[PBEsol] NbRu₂Ti (Fm3̄m, No. 225) (remark: without LO-TO splitting): highest Γ-point phonon frequency = 216 cm-1
[PBE] Sn2SeTe, sheet, +1% biaxial strain in its plane (remark: doubtful: the k-points may have missed a band edge, or a crossing of bands): hole eff. mass (directional harmonic avg.) = 0.094 m_e
[vdW-DF] TiPt₃S₆Se₂ (P3m1, No. 156), -2.4% isotropic strain within the (0001) plane: near-Fermi-level density of states (DOS, window half-width ≈ 0.4 eV) = 0.197 states/eV per atom
[PBE] Li2TaNbO6 (P4/m): length of lattice vector a = 5.420 Å, c = 3.940 Å, ρ_calc = 5.506 g cm⁻³, average distance from each atom to its closest neighbor = 2.065 Å
[r²SCAN] Nb3Ir (Pm-3n), -1.2% biaxial strain in the (001) plane (remark: doubtful: the k-mesh, or the interpolation on it, may be too coarse): near-Fermi-level density of states (DOS, window half-width ≈ 0.2 eV) = 0.580 states/eV per atom
[PBE+U] GdOs₂B₂ (Fddd, No. 70): maximum local spin moment = 6.890 Bohr magnetons
[LDA] KMnO₂ (I4̄2d, No. 122) (remark: doubtful): near-Fermi-level density of states (DOS, window half-width ≈ 0.2 eV) = 0.293 states/eV per atom
[HSE06] nickel oxide (NiO) (P4₂/mmc, No. 131): theoretical electronic band gap = 2.30 eV; vs experiment: NiO (rock-salt, Fm-3m): band gap = 4.0 eV (approximate, gap for the d states)
[PBE+D3(BJ)] In₃Ga₄AlSe₈ (P3m1, No. 156): length of lattice vector a = 3.858 Å, c = 32.51 Å, ρ_calc = 5.080 g cm⁻³, average distance from each atom to its closest neighbor = 2.538 Å
[PBEsol] Ga₅AlN₆ (P3m1, No. 156), (0001) plane strained biaxially by +2.4%, remaining dimensions unchanged: average distance from each atom to its closest neighbor = 1.962 Å, shortest N–neighbor distance in the first coordination shell = 1.912 Å, largest N–ligand distance in the first coordination shell = 1.978 Å
[PBE] LiNbS₃ (R3c, No. 161), -3% isotropic strain within the (0001) plane: hole eff. mass (directional harmonic avg.) = 0.644 m_e, E_strain = 10.06 meV per atom, average in-plane normal stress (+ tensile, − compressive) = -2.819 GPa
[PW91] MoPdGe (P4/nmm), on the lattice of IrPdGe: near-Fermi-level density of states (DOS, window half-width ≈ 0.2 eV) = 0.814 states/eV per atom
[PBE] wurtzite magnesium oxide, (0001) plane strained biaxially by +2.25%, remaining dimensions unchanged (remark: without LO-TO splitting): highest Γ-point phonon frequency = 500 cm-1; vs experiment: unstrained MgO (rocksalt, Fm-3m): highest zone-centre phonon = 396 cm⁻¹ (single crystal, 300 K, infrared spectroscopic ellipsometry)
[PBE] FeCo₉ (Amm2, No. 38): near-Fermi-level density of states (DOS, window half-width ≈ 0.2 eV) = 0.936 states/eV per atom, spin polarization around the Fermi energy = -65.84 %, maximum local spin moment = 2.503 Bohr magnetons
[LDA] NbFeCo₃Cu₃ (P4̄m2, No. 115): total magnetic moment per atom = 0.56 μB/atom
[PET-MAD-S 1.6 (machine-learned potential)] Ga3AlN4 (Pm), -1.5% biaxial strain in the (001) plane: E_strain = 6.400 meV per atom, average in-plane normal stress (+ tensile, − compressive) = -6.197 GPa